Computed values

Measurements on unstrained LiBi4Nb3O14 (C2/c) find a band gap of 3.0 eV (UV-visible spectra).
Q: What does LAK give for LiBi4Nb3O14 (C2/c) (+3% shear strain between [001] and [010])?
A: The computed band-gap energy is 3.4 eV.